Task: estimate the r²SCAN+rVV10 result for Au<sub>5</sub>Sr<sub>7</sub> in C2/m.
Answer: bulk modulus 32 GPa

Q: What does r²SCAN+rVV10 give for BaIn2P2 in P21/m?
A: The bulk modulus is 47 GPa.

As measured, GaAgO2 (R-3m) has a bulk modulus of 172 GPa (delafossite, powder, high-pressure X-ray diffraction).
Task: estimate the DFT-r2SCAN result for alpha-GaAgO<sub>2</sub> in R-3m.
Answer: bulk modulus 160 GPa

Task: estimate the DFT-r2SCAN result for half-Heusler NiScSb.
Answer: bulk modulus 113 GPa

Task: estimate the r²SCAN+rVV10 result for Al<sub>2</sub>SiTe in Pna2<sub>1</sub>.
Answer: bulk modulus 59 GPa

Task: estimate the DFT-r2SCAN result for HoMn2Al2C in P4/mmm, No. 123.
Answer: bulk modulus 139 GPa

Task: estimate the DFT-r2SCAN result for corundum-type Ta<sub>2</sub>Mg<sub>4</sub>O<sub>9</sub> in P-3c1.
Answer: bulk modulus 163 GPa

Q: What does DFT-r2SCAN give for ullmannite-type IrBiSe?
A: The bulk modulus is 128 GPa.

Task: estimate the r²SCAN+U+rVV10 result for BaCu2O2 in I41/amd.
Answer: bulk modulus 80 GPa

Q: What does DFT-r2SCAN give for MgZnS2 in P-4m2?
A: The bulk modulus is 68 GPa.

Q: What does DFT-r2SCAN give for Co<sub>3</sub>P in I-4?
A: The bulk modulus is 213 GPa.

Task: estimate the DFT-r2SCAN result for Ag2GeTeSe2 in Imm2.
Answer: bulk modulus 47 GPa

Task: estimate the DFT-PBEsol result for Ni2AlP in P21/c.
Answer: bulk modulus 166 GPa

Q: What does DFT-r2SCAN give for SnAlPd<sub>14</sub> in P4/mmm?
A: The bulk modulus is 180 GPa.

Q: What does r²SCAN+rVV10 give for MgK<sub>2</sub>GeTe<sub>4</sub> in I-42m?
A: The bulk modulus is 22 GPa.

Q: What does DFT-r2SCAN give for Al<sub>3</sub>NiZr<sub>2</sub> in R-3m?
A: The bulk modulus is 131 GPa.

Task: estimate the DFT-r2SCAN result for TiSr<sub>7</sub>N<sub>6</sub> in Pbcn.
Answer: bulk modulus 68 GPa

In experiments on AlCuO2 (R-3m), the bulk modulus is 200 GPa (high-pressure X-ray diffraction).
Task: estimate the r²SCAN+U result for delafossite AlCuO<sub>2</sub> in R-3m.
Answer: bulk modulus 185 GPa

Q: What does DFT-r2SCAN give for Ho3RuC4 in Immm, No. 71?
A: The bulk modulus is 167 GPa.

Task: estimate the DFT-r2SCAN result for MgLaSrSbO<sub>6</sub> in Pc.
Answer: bulk modulus 141 GPa

Q: What does DFT-r2SCAN give for NiW<sub>2</sub>B<sub>2</sub> in Immm?
A: The bulk modulus is 348 GPa.

Task: estimate the DFT-r2SCAN result for Ti6N5 in C2/m.
Answer: bulk modulus 247 GPa

Q: What does r²SCAN+rVV10 give for Sn<sub>2</sub>Hf in P6<sub>2</sub>22?
A: The bulk modulus is 105 GPa.

Q: What does DFT-r2SCAN give for LiNiBe4 in F-43m?
A: The bulk modulus is 114 GPa.